Calculated properties

Calculations on ordered Ba2CuAs0.5P0.5 in P2/m (in the unit cell of Ba4Au2AsP) with r2SCAN yield a mean nearest-neighbour (NN) spacing of 3.276 Å and an average Cu-site bond length (6 nearest neighbors) of 3.473 Å. With r2SCAN-L, we obtain for VCu2RbS4 in Ama2 ([100]–[010] shear strain: +6.75%) a calculated Eg of 1.21 eV. Experimentally, unstrained VCu2RbS4 (Ama2) has a band gap of 1.45 eV (optical measurement). With PET-OMat-S (machine-learned potential), we obtain for SrLiSb in P-6m2 a GH of 20.77 GPa, a Young's modulus E in the Hill approximation of 50.91 GPa, an elastic stiffness coefficient c11 of 71.95 GPa, an elastic stiffness coefficient c12 of 17.23 GPa, an elastic stiffness coefficient c13 of 10.09 GPa and an elastic stiffness coefficient c33 of 61.27 GPa. With PBEsol, we obtain for Sc2N in I41/amd a bulk modulus B of 119 GPa. Calculations on PbSrN2 in I-42d with revM06 yield a calculated minimum vertical band gap of 2.654 eV. With MACE-MPA-0 (machine-learned potential), we obtain for PbCs2S2O8 in R-3m an enthalpy of formation of -1.83 eV per atom. Calculations on SnTi3O8 in P-43m (in the unit cell of Zr3SnO8) with PBEsol+DMFT yield a highest long-lived on-site d-electron moment in the paramagnetic (PM) phase of 0.027 μ_B and a max. d-shell μ_inst of 1.138 μ_B. Calculations on CoNi2Ru2 in Immm with r2SCAN (remark: without LO-TO splitting) yield a highest optical phonon frequency at Γ of 248 cm⁻¹.